DFT results

Cs₂TiF₆ (#225) / DFT-PBEsol / V/N 20.2 Å³/atom [experiment: Cs2TiF6 (P-3m1): volume 18.59 Å³/atom (295 K, diffraction)]
Ti₆Al₃C₂N (#182) / PET-OMat-S (machine-learned potential) / isotropic aggregate VS 5.177 km/s / θD^el 709.1 K
Nb₃MoRu₂ (#123), neutral Ru-on-Nb antisite defect (Ru_{Nb}) (14-fold site), 24-atom host supercell / SCAN / D(E) averaged from about 0.4 eV below to about 0.4 eV above EF 0.762 states/eV per atom
CoPd₂(001) (#139), 11.1 Å thick film / r2SCAN+rVV10 (remark: doubtful: it includes the strain energy of another functional's geometry) / surface energy per unit area 1.79 J m-2
AgIn₈(100) (#139), 9.8 Å thick film / DFT-r2SCAN / D(E) averaged from about 0.2 eV below to about 0.2 eV above EF 0.355 states/eV per atom
GaAl₂N₂P (#1), Ge atom occupying an Al lattice site (Ge_{Al}) (site 3 of 4), 1 out of 8 / DFT-PBEsol / ΔE_sub 2.90 eV
InSbTe₂ (#123), Pb atom occupying a Sb lattice site (Pb_{Sb}), 1 out of 8 / DFT-HSE06 / calculated HOMO-LUMO gap 0.000 eV
Pb₄S₃Se(010) (#11), 10.5 Å thick film / HISS+SOC / calculated min. direct gap 1.342 eV
RuFeP₄ (#10) / SevenNet-0 (machine-learned potential) / wavenumber of the lowest-lying optical phonon at the Brillouin zone centre (negative if imaginary) 66.88 cm⁻¹
In₂Ga₂AsSb₃ (#38), neutral As monovacancy (V_{As}), 32-atom host supercell / DFT-HSE06 / calculated HOMO-LUMO gap 0.000 eV
La₃RhPt₂In₃(10-10) (#189), 13.3 Å thick film / DFT-r2SCAN / D(E) averaged from about 0.2 eV below to about 0.2 eV above EF 0.652 states/eV per atom
Zr₃NbPd₂, film with its surfaces parallel to the (110) planes, approximately 10 Å thick, {110} in cubic notation, with platinum replacing the outermost palladium / MS-B86bl / work function φ 3.77 eV
CaCu₂Al, film with its surfaces parallel to the (11-20) planes, ≈10-Å-thick layer / DFT-PBEsol / work function φ 3.86 eV
CrGeO4 (I41md), neutral Ge vacancy, 36-atom cell / DFT-r2SCAN / average outward breathing displacement of the defect's nearest neighbours 0.131 Å / max. displacement of host atoms 0.219 Å
Ga₅PAs₃Sb (#8), S atom occupying a Sb lattice site (S_{Sb}), 1 out of 5 / DFT-PBEsol / calculated widest band gap in the vicinity of the Fermi level 0.363 eV / calculated HOMO-LUMO gap 0.000 eV
Rb₂Pd₃S₄(010) (#70), 8.0 Å thick film / DFT-r2SCAN / work function φ 4.50 eV